According to DFT-PBEsol, TaNb2Mn3 (I4/mmm) (I4/mmm order with 67% unlike pairs) has a volume of 13.9 Å³/atom.
At the DFT-HSE06 level, La3Lu2O9Y (P3m1, trigonal) (uniaxial [0001] strain of +1.5%) shows a volume of 14.8 Å³/atom.
According to SevenNet-l3i5+D3(BJ) (machine-learned potential), Ga2Se2Te (P1, triclinic) has a volume of 26.8 Å³/atom. In the lab, Ga2Se2Te (I41md) shows a volume of 28.26 Å³/atom (diffraction).
According to DFT-r2SCAN, CsPbBr3 (Cmcm) (-2% uniaxial strain along [100]) has a volume of 38.6 Å³/atom. Measurements on unstrained CsPbBr3 (Pnma) find a volume of 39.66 Å³/atom (293 K, diffraction).
At the PET-MAD-S 1.6 (machine-learned potential) level, BaRb2S4Zn2 (P-1, triclinic) shows a volume of 29.4 Å³/atom.
According to DFT-PBEsol, AuMo2 (I4/mmm, tetragonal) (external pressure of 5 GPa) has a volume of 15.5 Å³/atom.
At the DFT-PBEsol level, Cu2F6U (P321, trigonal) shows a volume of 12.2 Å³/atom.
At the DFT-r2SCAN level, Au5Hf (Cmmm, orthorhombic) shows a volume of 18.1 Å³/atom.
At the DFT-r2SCAN level, titanium (Im-3m, cubic) shows a volume of 17.2 Å³/atom. Experiment gives Ti (Im-3m) a volume of 17.68 Å³/atom (298 K, diffraction).
According to DFT-r2SCAN, BeGe2HgP4 (Aem2, orthorhombic) has a volume of 19.9 Å³/atom.
According to optB88-vdW, BrCsGeI2 (Pmmm, orthorhombic) has a volume of 40.1 Å³/atom.
At the DFT-PBEsol level, CdPb3SSe3 (P4mm, tetragonal) (biaxial ε∥ = -0.5%, (001) plane) shows a volume of 26.0 Å³/atom.
According to DFT-r2SCAN, Ir2Ni (Pnma, orthorhombic) has a volume of 13.2 Å³/atom.
According to HSE12s, wurtzite InSb (P63mc) has a volume of 34.9 Å³/atom. In experiments on InSb (F-43m), the volume is 33.98 Å³/atom (diffraction).
According to PET-OMat-S (machine-learned potential), Al5AsN3P (Imm2, orthorhombic) (biaxial ε∥ = +0.5%, (010) plane) has a volume of 14.4 Å³/atom.
At the PET-OMat-S (machine-learned potential) level, Ni13Pd3 (P-6m2, hexagonal) (external pressure of 2.5 GPa) shows a volume of 11.6 Å³/atom.
At the PET-MAD-S 1.6 (machine-learned potential) level, MoRu5 (Cmmm, orthorhombic) shows a volume of 13.9 Å³/atom.
According to DFT-r2SCAN, AlNi2Ta2 (P4/mbm, tetragonal) has a volume of 14.4 Å³/atom.
At the DFT-r2SCAN level, Cu6GeSe8W (F-43m, cubic) shows a volume of 21.7 Å³/atom.
At the DFT-r2SCAN level, Nb11W (Immm, orthorhombic) (uniaxial [010] strain of +0.75%) shows a volume of 17.8 Å³/atom.
According to LDA+SOC, Rn (Im-3m, cubic) (external pressure of 3 GPa) has a volume of 44.7 Å³/atom.
According to DFT-PBEsol, ZrPdGe2 (P4/nmm) has a volume of 16.9 Å³/atom.
At the DFT-r2SCAN level, Au4Ti (I4/m, tetragonal) (biaxial ε∥ = +2%, (001) plane) shows a volume of 17.1 Å³/atom.
According to DFT (LDA), CdInLi2 (Fm-3m, cubic) has a volume of 16.8 Å³/atom.
At the CHGNet 0.3.0 (machine-learned potential) level, BrCl4InK4 (Cm, monoclinic) (biaxial ε∥ = +1.2%, (001) plane) shows a volume of 34.1 Å³/atom.
At the DFT-PBEsol level, CaMnP2W (I-4m2, tetragonal) (uniaxial [100] strain of -2%) shows a volume of 16.2 Å³/atom.
At the DFT-HSE06 level, Cd2SnSe3S (Cc) shows a volume of 29.2 Å³/atom.
At the DFT-r2SCAN level, C2Sc2Ta (C2/c, monoclinic) (biaxial ε∥ = -3%, (001) plane) shows a volume of 13.9 Å³/atom.
At the rev-vdW-DF2 level, Mo2S4Se2W (P3m1, trigonal) shows a volume of 19.3 Å³/atom.
At the MACE-MPA-0 (machine-learned potential) level, Au2Cu3NiSn2 (Amm2, orthorhombic) shows a volume of 16.1 Å³/atom.
According to DFT-r2SCAN, Co3Pt2Cu (C2/m) has a volume of 12.7 Å³/atom.
At the vdW-DF2 level, Nb3PtS8 (P-3m1) shows a volume of 21.8 Å³/atom.